{"compound": "4H-SiC", "method": "r2SCAN", "lowest optical phonon at the zone centre (negative if imaginary) [cm⁻¹]": 200.1, "mean electronic relative permittivity": 6.620, "long-wavelength refractive index (mean over directions)": 2.573, "birefringence (extraordinary less ordinary index)": 0.050, "experimental value": "electronic permittivity = 6.56 (4-layer polytype, in the basal plane, long-wavelength limit of Cauchy fit to measured indices), refractive index = 2.6 (4H, 300 K, approximate, below the gap and above infrared absorption bands); SiC (4-layer polytype, P63mc): size of the birefringence = 0.0543 (doped, at 584 nm, interference fringes in a prism)"}